{"compound": "NbRuO4", "space_group": "Cmmm", "system": "neutral Vac_Ru defect, 24-atom host supercell, chemical potentials taken from the elemental phases", "method": "DFT-PBE", "remark": "doubtful: it includes the strain energy of another functional's geometry", "defect formation enthalpy ΔH_f [eV]": 0.59}
{"compound": "CoSi2", "space_group": "I4/mmm", "system": "at a (001) biaxial strain of +1%", "method": "DFT-PBEsol", "mean density of states in a window of roughly ±0.4 eV centred on E_F [states/eV per atom]": 0.358}
{"compound": "ordered Zr0.25Ti0.75Si2", "space_group": "Cm", "system": "Hf_Ti defect (site 2 of 2), 1 out of 6", "method": "DFT-PBE", "remark": "doubtful: it includes the strain energy of another functional's geometry", "energy of substitution [eV]": 0.10}
{"compound": "Ni2WTi", "space_group": "P4/mmm", "system": "(110) slab, 5.6 Å slab", "method": "DFT-PBE", "electron work function [eV]": 3.56}
{"compound": "Co2Pd", "space_group": "P-3m1", "system": "(10-10) slab, 4.6 Å slab", "method": "DFT-PBE", "mean nearest-neighbour (NN) spacing [angstrom]": 2.386, "slab thickness between the outermost nuclei [angstrom]": 3.167, "minimum distance between any two atoms [angstrom]": 2.282}
{"compound": "InAlO3", "space_group": "C2/m", "system": "(100) surface, 18.9 Å film", "method": "PBE0@PBE", "calculated lowest direct band-gap energy E_dir [eV]": 4.929}
{"compound": "ordered AlSb0.25As0.75", "space_group": "P-42m", "system": "Si_Al defect, 3.12% Si-doped, under +1.5% (001) epitaxial strain", "method": "DFT-PBEsol", "calculated widest DOS gap near the Fermi level E_F [eV]": 0.481, "calculated occupied-unoccupied gap [eV]": 0.000}
{"compound": "Pt4CuLa", "space_group": "Cmmm", "method": "DFT-r2SCAN", "calculated electronic band gap [eV]": 0.00}
{"compound": "wurtzite MgO", "method": "DFT-PBE", "⟨ε_∞⟩": 2.982, "zero-frequency electronic refractive index (directional average)": 1.727, "signed birefringence (n_ε − n_ω)": 0.027, "experiment": "MgO (Fm-3m): electronic permittivity = 2.95 (square of refractive index), refractive index = 1.74 (mean index)"}
{"compound": "Pb3MgI8", "space_group": "P2/m", "method": "PBE+D3(BJ)", "unit cell dimension a [angstrom]": 6.932, "b-axis lattice constant [angstrom]": 4.407, "cell length c [angstrom]": 15.64, "mass density [g/cm³]": 5.772, "mean nearest-neighbour (NN) spacing [angstrom]": 3.102, "lattice angle β of the conventional cell [°]": 90.97}
{"compound": "LiNbO3-type MgSiO3", "system": "neutral Vac_Si defect, 40-atom supercell", "method": "DFT-PBEsol", "net spin magnetic moment per cell [μB]": 4, "maximum spin magnetic moment on a single atom [μB]": 0.369}
{"compound": "SnHfS4", "space_group": "Pc", "system": "(010) slab, 12.6 Å slab", "method": "PBE0@PBE", "IP [eV]": 7.04}
{"compound": "Nb3B2", "space_group": "P4/mbm", "system": "C_B defect, 1 out of 12", "method": "DFT-r2SCAN", "energy of substitution [eV]": 0.93}
{"compound": "CsCl-type KBr", "method": "DFT-r2SCAN", "unit cell dimension a [angstrom]": 3.975}
{"compound": "MgZn3O4", "space_group": "Cm", "method": "HSE06@PBE", "calculated electronic band gap [eV]": 3.13, "experiment": "Mg0.25Zn0.75O (alloy, wurtzite, P63mc): band gap = 3.8 eV (film, 300 K, optical absorption)"}
{"compound": "pyrite-type PdS2", "method": "DFT-PBE", "formation energy from the elements [eV atom⁻¹]": -0.20, "experiment": "PdS2 (Pbca): formation enthalpy = -78 kJ/mol (give or take 0.044, at 298 K)"}
{"compound": "ordered Sc0.8In0.2N", "space_group": "C2/m", "method": "DFT-r2SCAN", "electron band mass [m_e]": 0.42}
{"compound": "HfSiC2", "space_group": "P3m1", "system": "Ga substituting for Si (site 1 of 2), 1 in 18", "method": "DFT-r2SCAN", "energy of substitution [eV]": 1.82}
{"compound": "Al2Ga3InAs6", "space_group": "Pm", "method": "DFT-r2SCAN", "volume [A^3/atom]": 23.7}
{"compound": "CsI", "space_group": "Fm-3m", "method": "PET-OMAD-S (machine-learned potential)", "formation energy from the elements [eV atom⁻¹]": -1.67, "experiment": "CsI (CsCl type, Pm-3m): formation enthalpy = -347 kJ/mol"}
{"compound": "Ge2NBr", "system": "free-standing 2D crystal", "method": "HSEsol", "calculated electronic band gap [eV]": 1.50}
{"compound": "orthorhombic RuB2", "method": "PW91", "mean density of states in a window of roughly ±0.2 eV centred on E_F [states/eV per atom]": 0.211}
{"compound": "SnGe2", "space_group": "C2/m", "method": "DFT-r2SCAN", "volume [A^3/atom]": 26.7}
{"compound": "ordered Ga0.5Al1.5O3", "space_group": "R-3", "system": "(11-20) slab, 9.8 Å slab", "method": "r2SCAN+D3(BJ)", "specific surface energy [J/m2]": 1.96}
{"compound": "Hf4NbC5", "space_group": "I4/mmm", "system": "(110) surface, 4.6 Å film", "method": "rev-vdW-DF2", "remark": "doubtful: it includes the strain energy of another functional's geometry", "specific surface energy [J/m2]": 2.18}
{"compound": "ordered Sn0.5Ge0.5", "space_group": "P-6m2", "system": "(0001) slab, 7.2 Å slab, dangling bonds saturated with H", "method": "DFT (LDA)", "E_surf with the bulk solid and H2 molecules as reference states [J/m2]": 0.285}
{"compound": "AuI", "space_group": "P42/ncm", "method": "rVV10", "electron band mass [m_e]": 0.49}
{"compound": "In2TeP", "space_group": "R-3m", "system": "Cl_P defect, 1 out of 7", "method": "PET-OMAD-S (machine-learned potential)", "energy of substitution [eV]": -1.21}
{"compound": "guanajuatite (Bi2Se3)", "system": "(100) slab, 17.5 Å slab", "method": "HSE06@PBE", "calculated electronic band gap [eV]": 1.49, "experiment": "bulk Bi2Se3 (tetradymite, R-3m): band gap = 0.27 eV (298 K)"}
{"compound": "NbTa2K3O9", "space_group": "P-3m1", "method": "B3LYP", "calculated widest DOS gap near the Fermi level E_F [eV]": 3.497, "calculated occupied-unoccupied gap [eV]": 3.497}
{"compound": "Sn3PtSe2S6", "space_group": "R-3m", "method": "DFT-r2SCAN", "remark": "doubtful: it includes the strain energy of another functional's geometry", "formation energy from the elements [eV atom⁻¹]": -0.48}
{"compound": "CoNi2Si6", "space_group": "I4/mmm", "system": "(100) surface, 7.6 Å film", "method": "DFT-PBE", "mean nearest-neighbour (NN) spacing [angstrom]": 2.324, "slab thickness between the outermost nuclei [angstrom]": 5.855, "minimum distance between any two atoms [angstrom]": 2.274}